Calculated properties

compound & space group & theory & remark & result & expt. \\
\hline
Li3N4 & I4/mmm & r²SCAN & - & volume 10.8 Å3/atom & - \\
Li$_{4}$AgI$_{5}$ & No. 9 & GGA-PBE & - & volume 34.0 Å3/atom & - \\
Cu2CrSnS4 & I-42m & r²SCAN & the magnetic order is undecided & magnetic moment 0.50 μB per atom & - \\
LuHfNbO$_{6}$ & No. 15 & r2SCANh & - & magnetic moment 0.00 μB per atom & - \\
CoMn$_{2}$F$_{6}$ & No. 136 & r2SCAN+U & - & magnetic moment 0.00 μB per atom & - \\
Fe3PtN & Pm-3m & r2SCAN+rVV10 & - & r2SCAN full-QHA average linear CTE at 300 K 15.1 ×10⁻⁶ K⁻¹; degree of cancellation of the positive thermal expansivity contribution by negative-γ phonon modes at T = 300 K (r2SCAN meta-GGA) 0.0 % & - \\
NaAuO & No. 139 & r²SCAN & - & mass density 7.75 g cm⁻³; energy relative to the most stable decomposition products 3 meV/atom; energy of cohesion 3.38 eV atom⁻¹ & - \\
CsMgFeP$_{2}$ & No. 14 & r2SCAN+rVV10 & - & mass density 3.68 g cm⁻³; energy relative to the most stable decomposition products 98 meV/atom; energy of cohesion 3.50 eV atom⁻¹ & - \\
Hf2V3Ru & P63/mmc & r²SCAN & - & bulk modulus B$_{0}$ 185 GPa & - \\
VTcB$_{2}$ & No. 26 & the RPA on formation and cohesion (on PBEsol's orbitals) & - & formation energy in the random phase approximation -0.62 eV atom⁻¹; RPA cohesive energy 6.34 eV atom⁻¹ & - \\
BaCr3O6 & C2/m & PBE+U & the magnetic order is undecided & magnetic moment 0.80 μB per atom & - \\
Cs$_{3}$PtO$_{3}$I & No. 176 & r²SCAN & - & mass density 5.02 g cm⁻³; energy relative to the most stable decomposition products -51 meV/atom; energy of cohesion 3.57 eV atom⁻¹ & - \\
LiTcNF$_{5}$ & No. 2 & r²SCAN & - & volume 14.0 Å3/atom & - \\
Mn$_{5}$Au$_{3}$Ga & No. 38 & r²SCAN & - & formation energy -0.30 eV atom⁻¹ & - \\
Na$_{2}$MgNi$_{6}$O$_{14}$ & No. 5 & r2SCAN+rVV10 & - & mass density 4.54 g cm⁻³; energy of cohesion 4.46 eV atom⁻¹ & - \\
CaPtAl & Pnma & r²SCAN & - & calculated band gap 0.00 eV & - \\
P$_{8}$O$_{17}$ & No. 1 & r2SCAN+D4 & - & mass density 2.55 g cm⁻³; energy relative to the most stable decomposition products 74 meV/atom & - \\
SrTi(BO$_{3}$)$_{2}$ & No. 163 & HSE & - & calculated minimum direct band gap 4.88 eV & - \\
GdTiVN4 & Amm2 & r²SCAN & - & calculated band gap 0.00 eV & - \\
KAgS & No. 129 & HSEsol & - & calculated band gap 1.63 eV & - \\
LaAsO$_{4}$ & No. 141 & r²SCAN & - & mass density 5.13 g cm⁻³; energy relative to the most stable decomposition products 15 meV/atom; energy of cohesion 5.62 eV atom⁻¹ & - \\
chalcopyrite CuAlS$_{2}$ & No. 122 & HSE06 with spin-orbit coupling & - & difference between the direct and fundamental band gaps (HSE06+SOC) 0.00 eV; HSE06 energy gap without minus with spin-orbit interaction 0.01 eV & - \\
P & Pm-3m & GGA-PBE & - & volume 14.6 Å3/atom & P (Cmce): volume 19.03 Å³/atom (293 K, diffraction) \\
MgGe$_{2}$Se$_{3}$ & No. 164 & a fit to the RPA's screening (on r2SCAN's bands) & - & screening parameter 1.22 Å⁻¹ & - \\
EuBe$_{2}$Ge$_{2}$ & No. 139 & r²SCAN & - & site magnetic moment (max.) 6.78 μB; saturation magnetic polarisation J$_{s}$ 1.00 T; magnitude of the spin polarisation P at the Fermi energy 32 %; ferromagnetic stabilization energy relative to the lowest competing magnetic order 21 meV per magnetic atom & - \\
CrVSCl$_{3}$ & No. 15 & r2SCAN+U+rVV10 & - & max. AM spin splitting 0.44 eV; mean altermagnetic band splitting 0.084 eV; altermagnetic (AM) stabilisation energy ΔE = min(E$_{non}$-AM) − min(E$_{AM}$) 13.0 meV per magnetic atom & - \\
RbNaIn2Te4 & I422 & HSE & - & calculated band gap 1.67 eV & - \\
SnAs$_{2}$S & No. 31 & HSE & - & calculated band gap 0.11 eV & - \\
RbKO & No. 62 & HSE & - & calculated band gap 3.05 eV & - \\
SrFe2O4 & Ama2 & PBE+U & - & mass density 3.97 g cm⁻³ & - \\
NaSrP & No. 189 & LAK & - & magnetic moment 0.00 μB per atom & - \\
Si$_{2}$NH$_{7}$ & No. 4 & r2SCAN+D4 & - & formation energy -0.17 eV atom⁻¹ & - \\